DFT results

Q: What does r2SCAN+rVV10 with independent particles and G0W0's gap give for α-bismuth telluride (after r2SCAN+rVV10 structural relaxation)?
A: The high-frequency dielectric constant is 24.4.
As measured, Bi2Te3 (R-3m) has an electronic permittivity of 50 (along c).

Task: estimate the revPBE result for orthorhombic germanium monosulfide (remark: it relaxed far from the starting structure).
Answer: high-frequency dielectric constant 4.73
As measured, it has an electronic permittivity of 14.8 (along c).

Task: estimate the r2SCAN+rVV10 result for NaCl-type strontium sulfide.
Answer: high-frequency dielectric constant 4.32
In the lab, it shows an electronic permittivity of 4.36 (rock-salt).

Q: What does DFT (r2SCAN) give for beta-Bi2Mo2O9?
A: The high-frequency dielectric constant is 4.95.

Task: estimate the DFT-PBEsol result for lithium hydride [Fm-3m].
Answer: high-frequency dielectric constant 4.69
As measured, it has an electronic permittivity of 3.6 (NaCl type, infrared reflectivity oscillator fit).

Q: What does hybrid DFT (HSE06) give for 1:2 ordered perovskite barium magnesium niobate?
A: The high-frequency dielectric constant is 4.24.

Task: estimate the hybrid DFT (HSE06) result for CdI2-type cobalt(II) bromide (using r2SCAN+D4 cell and atomic positions) (remark: on the structure from r²SCAN+D4).
Answer: high-frequency dielectric constant 4.02

Q: What does r2SCAN+D3 give for silver dimolybdate [P-1]?
A: The high-frequency dielectric constant is 5.63.

Q: What does PBE0 give for scheelite-type calcium molybdate?
A: The high-frequency dielectric constant is 3.48.

Q: What does DFT (r2SCAN) give for cubic perovskite strontium germanate (after r2SCAN+rVV10 structural relaxation)?
A: The high-frequency dielectric constant is 4.24.

Task: estimate the r2SCAN with independent particles and HSE06's gap result for bismuth zinc oxyborate [Pba2] (at the r2SCAN geometry).
Answer: high-frequency dielectric constant 4.16

Task: estimate the PBE+D3 result for B1 barium oxide.
Answer: high-frequency dielectric constant 4.19
Experimentally, it has an electronic permittivity of 4 (square of refractive index).

Q: What does r2SCAN0 give for calcium metavanadate [C2/m]?
A: The high-frequency dielectric constant is 3.33.

Task: estimate the r2SCAN0 result for α-dibismuth trimolybdenum dodecaoxide.
Answer: high-frequency dielectric constant 4.38

Task: estimate the DFT (r2SCAN) result for indium phosphide.
Answer: high-frequency dielectric constant 9.73
In experiments on it, the electronic permittivity is 9.52 (300 K).

Task: estimate the DFT (r2SCAN) result for MgGa2S4 [C2/c] (on the r2SCAN+D4 structure).
Answer: high-frequency dielectric constant 5.21